Calculated properties

crystal; symmetry; case; functional; remark; result; expt.
ordered Mg0.5Zn0.5O; P3m1; (0001)-plane biaxial strain: +1%; PET-MAD-S 1.6 (machine-learned potential); -; mean atomic volume 11.9 Å^3/atom; -
Pb3ZrTi2O9; Cm; -; HSEsol; -; theoretical band gap Eg 3.30 eV; -
Cu3AsS4; P-43m; -; DFT (PBE); -; "ρ 3.462 g/cm3; mean nearest-neighbour distance 2.287 Å; unit-cell edge length a 5.737 Å; mean bond length between the As site and its 4 nearest neighbours 2.215 Å"; Cu3AsS4 (enargite, Pmn21): density 4.5 g/cm³
TiGe; I-4m2; -; DFT (PBE); -; average DOS within approximately ±0.2 eV of the Fermi level 0.371 states/eV per atom; -
Hf2NbO6; P-3m1; (0001)-plane biaxial strain: +1.5%; r2SCAN meta-GGA; doubtful; strain energy per atom 4.401 meV/atom; -
Ga3Al4PAs6; Cm; +1% biaxial strain in the (100) plane; WC; -; theoretical band gap Eg 0.94 eV; -
HfMn6Sn6; P6/mmm; (0001)-plane biaxial strain: +0.75%; PET-OMat-S (machine-learned potential); -; "strain energy per atom 1.383 meV/atom; average in-plane normal stress (+ tensile, − compressive) 1.659 GPa"; -
Ge2N2O; Cmc2_1; -; GLLB-SC; -; theoretical band gap Eg 4.40 eV; -
Cs2Pb2Br3I3; Pmm2; -; DFT (PBEsol); doubtful: it includes the strain energy of another functional's geometry; formation enthalpy -1.27 eV per atom; -
Nb; Im-3m; -; DFT (PBEsol); -; "average DOS within approximately ±0.2 eV of the Fermi level 1.488 states/eV per atom; avg. Fermi velocity vF 5.718 10⁵ m/s"; -
delafossite CuInO2; -; -; PET-OMAD-S (machine-learned potential); -; mean atomic volume 13.7 Å^3/atom; volume 13.60 Å³/atom (diffraction)
PdSeS; P2_1/c; -; r2SCAN meta-GGA; -; theoretical band gap Eg 0.00 eV; PdSeS (alloy, Pbca): band gap 0.65 eV
LuYIn4Ga2; Pmm2; +3% biaxial strain in the (001) plane; DFT (PBEsol); -; "average DOS within approximately ±0.2 eV of the Fermi level 0.422 states/eV per atom; strain energy per atom 13.16 meV/atom; average in-plane normal stress (+ tensile, − compressive) 3.280 GPa"; -
ordered Ge0.125Si0.875; Cm; -; PET-MAD-S 1.6 (machine-learned potential); without LO-TO splitting; highest optical phonon frequency at Γ 503 1/cm; -
ScBN2; P-6m2; -; PET-MAD-S 1.6 (machine-learned potential); doubtful: it includes the strain energy of another functional's geometry; formation enthalpy 0.16 eV per atom; -
α-MgCl2; R-3m; under 2 GPa pressure; r2SCAN+rVV10; -; mean atomic volume 20.5 Å^3/atom; MgCl2 (R-3m) at ambient pressure: volume 21.88 Å³/atom (diffraction)
Ni2AuSn; P4/mmm; -; DFT (PBE); -; "average DOS within approximately ±0.2 eV of the Fermi level 0.630 states/eV per atom; avg. Fermi velocity vF 3.647 10⁵ m/s; Hill shear modulus 40.81 GPa; aggregate Young's modulus Y (VRH) 112.0 GPa; C11 219.3 GPa; C12 87.60 GPa"; -
BaPd2PSb; P4mm; in the BaPd2PAs lattice; SCAN; -; average DOS within approximately ±0.2 eV of the Fermi level 0.352 states/eV per atom; -
NiAs-type CrTe; P63/mmc; -2% biaxial strain in the (0001) plane; DFT (PBEsol); -; "unit-cell edge length a 3.948 Å; c-axis length 6.019 Å; ρ 7.340 g/cm3; mean nearest-neighbour distance 2.731 Å; d_min(Cr–first shell) 2.731 Å; longest Cr bond length in the first coordination shell 3.010 Å"; unstrained CrTe (NiAs type, P63/mmc): a = 3.978, c = 6.228 Å (298 K)
MoSi3O8; P-4m2; under 12 GPa pressure; RPBE; -; net spin moment 0.03 μ_B/atom; -
Ge2BiSbTe5; P3m1; in the Ge2VSbTe5 lattice; rev-vdW-DF2; -; theoretical band gap Eg 0.00 eV; -
TiNbRu4Al2; P4/mmm; -; PET-OMat-S (machine-learned potential); -; formation enthalpy -0.70 eV per atom; -
wurtzite MgTe; P63mc; -1.2% biaxial strain in the (0001) plane; DFT (PBE); -; "strain energy per atom 2.078 meV/atom; average in-plane normal stress (+ tensile, − compressive) -0.740 GPa"; -
Fe2PtNi; Pmmm; (001)-plane biaxial strain: +3%; SevenNet-0 (machine-learned potential); -; "strain energy per atom 14.33 meV/atom; average in-plane normal stress (+ tensile, − compressive) 6.163 GPa"; -
Sc5In2N7; I4/mmm; (110)-plane biaxial strain: +1%; DFT (PBE); doubtful: the gap is so narrow that the bands may be inverted; CBM effective mass 0.25 m0; -
Pb6C5Ge; R3; -; DFT-LDA; doubtful: it includes the strain energy of another functional's geometry; formation enthalpy 1.41 eV per atom; -
HfTi2VO8; Pm; uniaxial strain ε = +0.8% along [100]; r2SCAN meta-GGA; -; mean atomic volume 10.8 Å^3/atom; -
ScNbSi2; Pmn2_1; -; BLYP; -; theoretical band gap Eg 0.00 eV; -
MnFe2Co; Imm2; -; r2SCAN meta-GGA; -; "average DOS within approximately ±0.2 eV of the Fermi level 0.698 states/eV per atom; avg. Fermi velocity vF 3.357 10⁵ m/s; spin polarisation near the Fermi level -40.55 %; highest spin moment of any atom 3.107 Bohr magnetons"; -
La2NiAl7; I4_1md; -; DFT (PBE); -; mean atomic volume 20.3 Å^3/atom; -
ordered Hf0.2Zr0.8N; R-3m; uniaxial strain ε = +3% along [0001]; DFT (PBE); doubtful; strain energy per atom 9.937 meV/atom; -
RhAl2; Fm-3m; -; PET-OMat-S (machine-learned potential); without LO-TO splitting; highest optical phonon frequency at Γ 294 1/cm; -